First-principles data

La2GeI2 (P-3m1) by HSE06+D3 => theoretical least direct gap 0.64 eV, density 5.62 g/cm³, energy above competing phases 0 meV/atom
cubic lead hafnate by HSE06 => theoretical least direct gap 3.51 eV [measured: PbHfO3 (perovskite, Pbam): band gap = 3.4 eV (optical measurement)]
β-barium tetraborate by HSE06 => theoretical least direct gap 8.59 eV
SbI2F (#44) by HSE06 => theoretical least direct gap 2.82 eV
YCl3 (yttrium chloride) (#176) by HSE06 => theoretical least direct gap 5.37 eV
BaSiF6 (barium hexafluorosilicate) (#166) by HSE06 => theoretical least direct gap 10.30 eV, theoretical band gap with spin-orbit coupling 10.30 eV
TlAu3Se2 (#164) by HSE06 => theoretical least direct gap 1.66 eV
Tl4BS3Br (Cm) by r2SCAN => theoretical least direct gap 2.11 eV